CoAgAl2 [P4/mmm], (110) surface, 8.0 Å film
functional: LDA
electron work function: 4.9 eV

cubic Ag2LiGe (110) [Fm-3m, #225], 4.5 Å film
functional: PBE
calculated band gap Eg: 0.0 eV

RhCo3 [P-6m2]
functional: PET-OMat-S (machine-learned potential)
V/N: 12 Å3/atom

rhombohedral Al2Ga3As4Sb (11-20) [R3m, #160], 8.2 Å film
functional: PBEsol
E_surf: 0.6 J/m2

4H-Mn2SrBaO6
functional: PBE
remark: not the ground state
net spin moment: 0.6 μ_B/atom

monoclinic PbSrBa2F4Cl2I2 [Pm, #6]
functional: PBEsol
V/N: 24 Å3/atom

rhombohedral ordered InTe0.5Se0.5 [R3m, #160], 2D form, 1 layer
functional: PBE+D3(BJ)
remark: doubtful
IP: 5.3 eV

LiBaP [P31m], Ge substituting for P (next to 3 Ba and 6 Li), 1 in 9
functional: LDA
remark: doubtful: it includes the strain energy of another functional's geometry
substitution energy: 1.8 eV

monoclinic ordered Mg0.2Zn0.8O [Cm, #8]
functional: SevenNet-0 (machine-learned potential)
shear modulus (VRH average): 38.88 GPa
isotropic Young's modulus in the Voigt–Reuss–Hill (VRH) scheme: 105.8 GPa
ν_VRH: 0.360
polycrystalline longitudinal sound velocity: 6.023 km s⁻¹
transverse wave speed cT in a polycrystalline solid: 2.816 km s⁻¹
Debye temperature derived from elastic moduli: 407.9 K

orthorhombic In3Ag2Au3Pd4 (010) [Imm2, #44], 12.6 Å film
functional: vdW-DF-cx
electron work function: 4.3 eV

orthorhombic CuCoCr (010) [Imm2, #44], 8.7 Å film
functional: PBE
remark: doubtful
density of states within about 0.2 eV of the Fermi energy: 1.466 states/eV per atom

rhombohedral GaInSSe [R3m, #160], 2D form, 2 layers
functional: PET-OMAD-S+D3(BJ) (machine-learned potential)
cleavage energy Ecl: 0.5 J/m2

tetragonal V2Hf2GeSi [P4mm, #99], neutral Hf vacancy (13-fold site), 24-atom cell, from the pure elements
functional: WC
remark: doubtful: it includes the strain energy of another functional's geometry
energy of formation: 4.7 eV

monoclinic ordered W0.5Mo0.5S2 [Cm, #8], 2D form, 2 layers
functional: LDA
remark: doubtful
IP: 5.4 eV

orthorhombic Ti3TaSi4 [Pmmm, #47], neutral Ti-on-Si antisite defect (site 1 of 2), 32-atom cell, from the pure elements
functional: PBE
remark: doubtful: it includes the strain energy of another functional's geometry
energy of formation: 0.6 eV

rhombohedral AgCu3SO [R3m, #160]
functional: PBE
me*: 0.67 m₀

orthorhombic ordered TlSe0.5S0.5 [Ima2, #46]
functional: HSE06
calculated band gap Eg: 1.0 eV

hexagonal Au5Rb [P6/mmm, #191]
functional: LDA
remark: doubtful: the k-mesh, or the interpolation on it, may be too coarse
V/N: 21 Å3/atom
lab value: volume 21.30 Å³/atom (diffraction)

shcherbinaite (V2O5), (010) facet, 5.8 Å film
functional: PBEsol
electron affinity: 5.1 eV
lab value: V2O5 (Pmmn): electron affinity 6.46 eV

NiAgAl2 [R3m], (11-20) surface, 8.6 Å film
functional: r²SCAN
electron work function: 4.2 eV

monoclinic ordered PdTe0.5Se1.5 [P21, #4], 2D form, 1 layer
functional: optB88-vdW
remark: doubtful: it includes the strain energy of another functional's geometry
cleavage energy Ecl: 0.5 J/m2

triclinic Al4In6As8SbP [P1, #1]
functional: r2SCAN+D3(BJ)
remark: doubtful: it includes the strain energy of another functional's geometry
excess enthalpy over a mechanical mixture of Cm In3Al2As4Sb and Cm In3Al2As4P: 1.734 meV atom⁻¹

C, substitutional N in a sheet, 1 in 32
functional: HSE06
calculated energy gap between occupied and unoccupied states: 0.000 eV

rutile TiO2 (100), 4.6 Å film
functional: WC
IP: 8.0 eV
lab value: TiO2 (P42/mnm): ionisation energy 8.2 eV ((110) face)